Calculated properties

W2SSeTe2 (P3m1) | HSE06@PBE | calculated smallest direct gap 1.493 eV
CdCl2 (R-3m), -1% biaxial strain in the (0001) plane | LDA | calculated smallest direct gap 3.412 eV [expt.: unstrained CdCl2 (R-3m): band gap 6.4 eV (single crystal, near-normal-incidence reflectance)]
LiAgGeS3 (No. 4), +1% biaxial strain parallel to (001) | PBE | calculated smallest direct gap 1.521 eV
Al4TeSe2S (No. 156) | HSE06@PBE | calculated smallest direct gap 1.960 eV
γ-Ge3N4 | HSE06@PBE | calculated smallest direct gap 3.129 eV
ordered Hf0.5Zr0.5O2 (No. 7) | GW (G0W0 from PBE) | calculated smallest direct gap 5.835 eV
Y2Sc2AlN5 (No. 8), [100] axis strained uniaxially by -1.2% | PBEsol | calculated smallest direct gap 0.836 eV
HfZrGe2O8 (No. 119) | LDA | calculated smallest direct gap 3.993 eV
TiO2-II (No. 60), [001] axis strained uniaxially by +0.8% | optB88-vdW | calculated smallest direct gap 2.576 eV [expt.: unstrained TiO2 (anatase, I41/amd): smallest direct gap 3.5 eV]
HfSnO4 (No. 115) | PBE | calculated smallest direct gap 1.879 eV
CdIn2Se4 (No. 111) | HSE06@PBE | calculated smallest direct gap 1.701 eV [expt.: smallest direct gap 1.64 eV (α, optical absorption)]
Ge2SSe (Pmn21), at 4.5 GPa | GLLB-SC | calculated smallest direct gap 1.519 eV [expt.: Ge2SSe (alloy, Pnma) at ambient pressure: smallest direct gap 1.38 eV (polarised absorption and photoreflectance)]
half-Heusler HfNiSi | r2SCAN | calculated smallest direct gap 1.415 eV
BaCaZr2O6 (No. 38) | HSE06@PBE | calculated smallest direct gap 5.635 eV
ZrSiO4 (I-4m2) | PBE0@PBE | calculated smallest direct gap 6.012 eV
ordered Hg0.5Zn0.5S (No. 186), lattice parameters set to HgZnSe2 values | HSE06 | calculated smallest direct gap 0.841 eV